formula; space group; case; functional; remark; result; observed
rhombohedral Ba₉Pd₆N₂; R-3; -; r²SCAN; -; "volumetric mass density 6.06 g/cm^3; cohesion energy 3.63 eV atom⁻¹"; -
monoclinic VSbO₅; P2₁/m; -; HSE06; -; "calculated smallest valence-to-conduction band separation at the same k-point 4.15 eV; calculated fundamental gap including spin–orbit effects 3.74 eV"; -
tetragonal Ag₁₆BiAl₇B₈Se₃₂; P-4; -; r²SCANh; -; formation energy from the elements -0.4 eV atom⁻¹; -
monoclinic Mg₃₁Pd₂Zr₁₅O₆₄; Pm; -; HSE06; -; calculated VBM–CBM gap 2.4 eV; -
anti-bixbyite magnesium nitride; -; (1 1 1) facet; r²SCAN; -; non-dissociative H₂ adsorption energy with the r2SCAN functional -0.07 eV; -
tetragonal CdAlBS₄; I-4; -; G0W0 from r²SCAN; -; "lowest direct Eg^QP (G0W0 from r2SCAN) 4.53 eV; ΔEg (direct minus fundamental, G0W0 from r²SCAN) 0.00 eV"; -
B-phase vanadium dioxide; -; -; r²SCAN+U; -; volume per atom 11 Å3/atom; volume = 11.42 Å³/atom (diffraction)
tetragonal Cu₄Ga₃IrTe₈; P-4; -; r²SCAN; -; "volumetric mass density 6.48 g/cm^3; decomposition energy ΔEd (compound minus competing phases) 112 meV atom⁻¹; cohesion energy 3.30 eV atom⁻¹; density of states at the Fermi energy 0.31 per eV per atom"; -
Ni2Pd3Pt5; P4/mmm; (103) surface; r²SCAN; -; γ_surf 1.9 J/m^2; -
rhombohedral ScIrO₃; R-3; -; HSE06; -; "calculated smallest valence-to-conduction band separation at the same k-point 3.52 eV; calculated fundamental gap including spin–orbit effects 3.26 eV"; -
orthorhombic Mn₂Ni₂Sn₃; Pnma; -; r²SCAN; -; magnetization M 0.0 μ_B/atom; -
cubic aluminum antimonide; F-43m; -; HSEsol; -; volume per atom 29 Å3/atom; volume = 28.86 Å³/atom (diffraction)
tetragonal Ta₂VSi₂; P4/mbm; -; LDA; -; calculated VBM–CBM gap 0.0 eV; -
monoclinic HoCuO₂; P2₁/c; -; r²SCAN; -; volumetric mass density 7.98 g/cm^3; -
Ni5Pt3; R-3m; (0001) surface, slab: large; r²SCAN; -; fluorine adsorption energy calculated with the r²SCAN functional 0.54 eV; -
monoclinic ReIr₃Pt₂; P2/m; -; r²SCAN; -; "shear modulus 148 GPa; Young's modulus 387 GPa"; -
orthorhombic Y₂BeTe₄; Pnma; -; r²SCAN+rVV10; -; magnetization M 0.0 μ_B/atom; -
CoSe2; P-3m1; (0001) surface, no spin; r²SCAN+rVV10; -; γ_surf 0.4 J/m^2; -
hexagonal Pr₄Sc₃Ni₃; P6₃mc; -; r²SCAN; 4f moments left out; magnetization M 0.0 μ_B/atom; -
monoclinic Ba₂Cu₂ThSe₅; C2/m; -; r²SCAN; -; magnetization M 0.0 μ_B/atom; -
Nb2Ni3Pd3; P21/m; -; r²SCAN; -; "shear modulus 88 GPa; Young's modulus 233 GPa"; -
monoclinic CuAlSi₂N₄; Pc; -; r²SCAN; -; "shear modulus 131 GPa; Young's modulus 331 GPa"; -
Zr12Au4C9Sb6; P-31m; -; r²SCAN; -; "volumetric mass density 8.05 g/cm^3; decomposition energy ΔEd (compound minus competing phases) 86 meV atom⁻¹; cohesion energy 6.04 eV atom⁻¹; density of states at the Fermi energy 0.20 per eV per atom"; -
AuAl; Pnma; (101) surface; r²SCAN; -; work function Φ 4.8 eV; -
tetragonal Sc₅Pt₉ZnSn₄; I-4; -; r²SCAN; -; formation energy from the elements -1.0 eV atom⁻¹; -
rhombohedral Li₂ZnMo₂O₈; R3; -; r²SCAN; -; bulk modulus K 29 GPa; -
rhombohedral Ti₅Pd₂C₄; R-3m; -; r²SCAN; -; formation energy from the elements -0.9 eV atom⁻¹; -
orthorhombic Ta₈Nb₈InSe₆S; Pmm2; -; r²SCAN+rVV10; -; volume per atom 18 Å3/atom; -
rhombohedral In₈W₇Se₁₅S₇; R3; -; r²SCANh; -; volume per atom 26 Å3/atom; -
CdAlSbSe; R3m; -; HSE06+D3; -; formation energy from the elements -0.5 eV atom⁻¹; -
orthorhombic SrTaO₃; Pnma; (1 0 1) facet; r²SCAN; -; γ_surf 1.2 J/m^2; -
tetragonal thallium(I) orthovanadate; I-42m; (1 1 0) facet; r²SCAN; perhaps lowered by a distortion; γ_surf 0.1 J/m^2; -